Simulation summary

crystal & space group & system & theory & remark & volume [Å³/atom] & lab value \\
\hline
Pb4Si3 & #160 & - & r2SCAN & - & 31.3 & - \\
Mo2TiSi3C6 & #156 & - & r2SCAN & - & 11.6 & - \\
Al5P4Sb & R3m & -0.75% uniaxial strain along [0001] & PET-OMat-S (machine-learned potential) & - & 22.4 & - \\
CaWO4 & I41/a & - & PET-MAD-S 1.6 (machine-learned potential) & - & 13.0 & volume = 13.03 Å³/atom (diffraction) \\
IrNaRbF6 & #149 & - & LDA & - & 17.0 & - \\
Ag3Ta & #225 & - & r2SCAN+SOC & - & 17.1 & - \\
FeI3 & #162 & - & rVV10 & doubtful & 32.1 & - \\
TaRbCs2S2Se2 & #3 & - & PET-OMat-S (machine-learned potential) & - & 39.5 & - \\
HfSnMo2O10 & P-1 & - & HSE06 & - & 16.9 & - \\
RbScGaF7 & Amm2 & - & HSE06 & - & 13.7 & - \\
Ni2Co & #12 & -2% strain applied along the [010] axis & PBEsol & - & 10.3 & - \\
In2Au & #225 & +1.5% strain applied along the [111] axis & SCAN+rVV10 & - & 22.5 & unstrained In2Au (Fm-3m): volume = 22.91 Å³/atom (diffraction) \\
Y4AsP2Sb & #74 & Imma ordering, 46% unlike pairs & r2SCAN & - & 25.0 & - \\
Al3Ga2P5 & #8 & -0.75% strain applied along the [100] axis & PBEsol & - & 20.2 & - \\
InCuFe2S4 & I-42m & - & MACE-MPA-0 (machine-learned potential) & - & 20.2 & - \\
Al2In3B3P8 & #16 & under biaxial strain of +2% in the (010) plane & MS-B86bl & - & 19.1 & - \\